According to PBEsol, Sc2AlO6B (space group P21/m) has a volume of 11.2 Å³ per atom.
At the PBEsol level, Al3Mo2B10 (space group P6/mmm) shows a volume of 8.5 Å³ per atom.
According to r²SCAN, TlNaSe (space group P4/nmm) has a calculated band gap of 1.57 eV.
According to r2SCAN+rVV10, Bi2PdCs2 (space group Cmcm) (remark: without LO-TO splitting) has a top optical phonon of 194 cm⁻¹.
At the r2SCAN+rVV10 level, AlGa6 (space group R-3m) shows an energy of formation of 0.11 eV per atom.
At the a learned potential, which relaxed it where DFT didn't level, Zr2O2SeS (space group P4mm) shows a volume, as a learned potential alone relaxes it of 14.04 Å³ per atom, a formation energy, as a learned potential alone relaxes it of -2.738 eV per atom and an energy above rivals, as a learned potential alone relaxes it of 10 meV per atom.
At the r²SCAN level, NaDyPb2 (space group I4/mmm) (remark: 4f moments left out) shows a net moment of 0.00 μB per atom.
At the r2SCAN with spin-orbit coupling level, TlNiNb (space group F-43m) shows an inversion energy by r2SCAN (negative if inverted) of 0.06 eV.
According to r²SCAN, Al2Ac3S7 (space group P63) has an energy of formation of -2.00 eV per atom.
According to r2SCAN+rVV10, Bi5Hg2Li5 (space group I4mm) has a density of 8.61 g/cm³, a cohesive energy of 2.19 eV/atom and a states at Fermi level of 0.265 per eV per atom.
In experiments on SiS2 (orthorhombic, Ibam), the density is 2.02 g/cm³. At the vdW-DF-cx level, tetragonal SiS2 (space group I-42d) shows a density of 2.38 g/cm³ and an energy above competing phases of -411 meV/atom.
At the r2SCAN+rVV10 level, Ca2AsI (space group R-3m) shows a density of 3.85 g/cm³, an energy above competing phases of -42 meV/atom and a cohesive energy of 3.89 eV/atom.
According to r2SCAN+rVV10, GaMgF5 (space group C2221) has a density of 4.15 g/cm³, an energy above competing phases of 15 meV/atom and a cohesive energy of 4.65 eV/atom.
According to HSE06, ordered Sn0.5Ge0.5I2 (space group P2/m) has a calculated band gap of 2.34 eV.
According to PBEsol, InPt2As (space group P-6m2) has a volume of 18.7 Å³ per atom.
At the HSE06 level, Rb2LiScB2O6 (space group P-3m1) shows a calculated least direct gap of 5.82 eV, a density of 3.79 g/cm³ and an energy above competing phases of 104 meV/atom.
At the r²SCAN level, AlSrSi3 (space group I4mm) shows a width of the hyperbolic range of photon energy of 1.09 eV, a chroma C* of 6, a lightness L* of 78, a redness a* of 4, a yellowness b* of -4 and a least plasma energy over polarisations of 1.52 eV.
According to r²SCAN, TlGaCl4 (space group I41/a) has a net moment of 0.00 μB per atom.
At the r²SCAN level, NaVWO6 (space group Cm) shows an energy of formation of -2.40 eV per atom.
According to PBEsol, W5SiB2 (space group I4/mcm) (wavelength: 633, thickness: 10) has a yellowness b* of 12, a chroma C* of 12, a share of sunlight that a flat surface absorbs of 32 %, a transmittance of daylight through a film 10 nm thick of 26 %, a width of the hyperbolic range of photon energy of 0.00 eV and a contrast of the reflectance between polarisations at 633 nm of 1 points.
At the r²SCAN level, CoThH6 (space group R-3m) shows a largest atomic moment of 0.68 μB, a magnetisation of 0.19 T, a size of the spin polarisation at Fermi level of 68 % and a lead of parallel spins over the best other order of 13 meV per magnetic atom.
At the DD-r2SCANH with spin-orbit coupling level, Ta2NaRbO6 (space group R3m) shows an excess of the least direct gap over the band gap by DD-r2SCANH of 0.00 eV.
Measurements on SrCO3 (strontianite) find a static permittivity of 8.85 (at 167 kHz). At the r²SCAN level, post-aragonite SrCO3 (space group Pmmn) shows a static permittivity of 20.0.
At the r2SCAN+rVV10 level, Al4SiS4 (space group I-4) shows a volume of 21.6 Å³ per atom.
At the r²SCAN level, ordered Mg0.5Cd0.5 (space group Pm-3m) shows a density of 5.42 g/cm³, a cohesive energy of 1.48 eV/atom and a states at Fermi level of 0.314 per eV per atom.
Measurements on MgNaF3 (Pnma) find a volume of 11.20 Å³/atom (175 K, diffraction). At the r²SCAN level, cubic MgNaF3 shows a volume of 11.8 Å³ per atom.
At the r²SCAN level, MoGa2Al3 (space group P6322) shows a volume of 15.2 Å³ per atom.
According to PBE, Tc3Ti (space group Fm-3m) has a density of 9.63 g/cm³, an energy above competing phases of 49 meV/atom, a cohesive energy of 6.71 eV/atom and a states at Fermi level of 0.80 per eV per atom.
At the r2SCAN+rVV10 level, HgNa2SiS4 (space group I-4) shows a density of 3.52 g/cm³ and a cohesive energy of 3.44 eV/atom.
According to r²SCAN, Pt2ZnGa (space group P4/mmm) has a net moment of 0.00 μB per atom.
At the r²SCAN level, Au3Rb3Sb2 (space group R-3m) shows a net moment of 0.00 μB per atom.
According to a calculation of effective masses (r2SCAN on HSE06's structure, without spin-orbit coupling), LaPbSbO6 (space group P312) has a hole mass in the lightest direction of 4.00 mₑ, a hole mass in the heaviest direction of 5.37 mₑ, a holes' distance to the next band at their edge of 0.12 eV, an electrons' least distance to the next band, among the states near their edge of 2.26 eV and a holes' least distance to the next band, among the states near their edge of 0.00 eV.